Calculated properties

1. stishovite (SiO$_2$) (#136): DFT-r2SCAN calculated bandgap 6.5 eV; vs lab value: optical gap 8.75 eV (single crystal, 290 K, optical absorption threshold)
2. monoclinic NiAs$_2$ (001) (#15), 10.5 Å thick film: DFT-PBE calculated bandgap 0.0 eV; vs lab value: bulk NiAs2 (β, rammelsbergite, marcasite type, Pnnm): band gap 0.05 eV (ceramic, thermal gap, approximate, from data at 400-500 K, resistivity vs temperature)
3. Co, (001) film, about 10 Å thick: DFT (LDA) calculated bandgap 0.0 eV
4. argutite (GeO$_2$): DFT-PBEsol calculated bandgap 1.6 eV; vs lab value: band gap 4.68 eV (rutile, 10 K, optical absorption)
5. IrSi$_2$, (111)-oriented film, with a thickness of about 10 Å: BLYP calculated bandgap 0.0 eV
6. rhombohedral Ga$_4$C$_3$ (11$\bar{2}$0) (#166), 6.7 Å thick film: DFT-PBE calculated bandgap 0.8 eV
7. diamond-cubic Ge (111), d$_{slab}$ = 13.3 Å, hydrogen termination: DFT-PBE calculated bandgap 0.2 eV
8. monoclinic B$_2$NAs (#8): optB88-vdW calculated bandgap 0.0 eV